WOCl4 [P-1] / rVV10 / formation energy from the elements: -1.37 eV/atom [experimental value: WOCl4 (I4): formation enthalpy = -671.1 kJ/mol (298.15 K)]
VO2 [Fm-3m] / PET-OMat-S (machine-learned potential) / softest optical mode frequency at q = 0 (negative if unstable): 343.7 1/cm
AlPS3Se [P1], (001) biaxial strain, ε = +0.8% / r²SCAN / largest Al–ligand distance in the first coordination shell: 2.399 Å / strain along the (001) plane normal: -0.890 %
ZrPdGe2 [P4/nmm] / r²SCAN / formation energy from the elements: -0.62 eV/atom
ordered CaMnRhAs1.5P0.5 [C2] / r²SCAN / volume: 17.0 Å^3/atom
Cu3Au-type MnNi3, (001)-plane biaxial strain: +1.6%, cell clamped out of plane / MEAM (force field) / strain energy: 6.557 meV/atom / average in-plane stress (tensile positive): 5.591 GPa
YSc2InN [P4/mmm], +1.5% uniaxial strain along [110], other dimensions held / LDA / softest optical mode frequency at q = 0 (negative if unstable): 110.7 1/cm
PtPdSe4 [P2_1/c] / rVV10 (remark: without LO-TO splitting) / highest phonon wavenumber at q = 0 (without LO–TO splitting): 239 1/cm
PbSc2SnO6 [R3] / B1WC / theoretical min. direct gap: 3.567 eV
K2TlTaSe4 [I-42m] / DD-r2SCANH / theoretical min. direct gap: 3.626 eV
BaAgGa3 [I4mm], (001) biaxial strain, ε = +2.4% / WC (remark: doubtful) / electronic DOS in a window of about ±0.2 eV centered on the Fermi energy: 0.462 states/eV per atom
ordered Hf0.5Zr0.5Se1.5Te0.5 [P3m1], (0001) biaxial strain, ε = +2% / rev-vdW-DF2 / softest optical mode frequency at q = 0 (negative if unstable): 27.48 1/cm
Nb6MoRh [Cmmm] / HISS / volume: 16.8 Å^3/atom
WHfS4 [P-6m2] / rVV10 / volume: 20.4 Å^3/atom
KTl3Br4 [Pm-3m] / PBEsol / average high-frequency dielectric constant: 4.606 / n_avg (long-wavelength limit, mean over directions): 2.146 / extraordinary minus ordinary refractive index: 0.000
N [P-1], at a pressure of 2 GPa / PET-MAD-S 1.6+D3(BJ) (machine-learned potential) (remark: doubtful: it relaxed to a cell whose proportions differ from the given one's by over 8%; without LO-TO splitting) / highest phonon wavenumber at q = 0 (without LO–TO splitting): 2432 1/cm [experimental value: N2 (Pa-3) at ambient pressure: highest zone-centre phonon = 2328 cm⁻¹ (Raman)]